tritin tetroxide in P21/c by r²SCAN+rVV10 => calculated band gap 2.04 eV; vs measured: Sn3O4 (P21/c): band gap 2.46 eV (powder, nanostructure, UV-vis diffuse reflectance)